Calculated properties

## 8H-ZnS, (0001) biaxial strain, ε = -1.2%
HSE06@PBE results
theoretical smallest valence-to-conduction band gap at the same k-point: 3.373 eV
measured: unstrained ZnS (8H, P63mc): band gap = 3.83 eV

## 2H-YCuO2, at 3 GPa
BLYP results
theoretical smallest valence-to-conduction band gap at the same k-point: 2.912 eV

## wurtzite SiGe (P6_3mc), +1% axial strain in the [1-100] direction
r²SCAN results
theoretical smallest valence-to-conduction band gap at the same k-point: 0.652 eV

## RbTlMg2F6 (P4/mmm)
PBE0@PBE results
theoretical smallest valence-to-conduction band gap at the same k-point: 6.619 eV

## RbI (P6_3/mmc), under a pressure of 1 GPa, starting symmetry P63/mmc
B3LYP results
theoretical smallest valence-to-conduction band gap at the same k-point: 5.194 eV
measured: RbI (rocksalt, Fm-3m) at ambient pressure: band gap = 6.1 eV

## MgI2O6 (P2_1), shear strain of +6.75% between the [010] and [001] directions
PBE results
theoretical smallest valence-to-conduction band gap at the same k-point: 3.463 eV

## trigonal Se
HSE06 results
theoretical smallest valence-to-conduction band gap at the same k-point: 1.799 eV
measured: smallest direct gap = 1.95 eV (at an unstated temperature)

## Sr2AlTaO6 (P4/mmm), +1.5% biaxial strain in the (110) plane
HSE06@PBE results
theoretical smallest valence-to-conduction band gap at the same k-point: 3.487 eV

## CdZn3O4 (P3m1)
WC results
remark: doubtful: the gap is so narrow that the bands may be crossed or inverted
theoretical smallest valence-to-conduction band gap at the same k-point: 0.066 eV
measured: CdZn3O4 (alloy, P63mc): band gap = 2.46 eV (film, near-band-edge luminescence)

## Ca3AsSb (Pm-3m), -1.2% uniaxial strain along [110]
GW (G₀W₀@PBE) results
theoretical smallest valence-to-conduction band gap at the same k-point: 0.945 eV

## Si2GeO6 (C222)
LDA results
theoretical smallest valence-to-conduction band gap at the same k-point: 4.646 eV

## gamma-Mg2GeO4, (110) biaxial strain, ε = +2%
HSE06@PBE results
theoretical smallest valence-to-conduction band gap at the same k-point: 4.766 eV
measured: Mg2GeO4 (spinel, Fd-3m): optical gap = 5.1 eV (film, spectroscopic ellipsometry)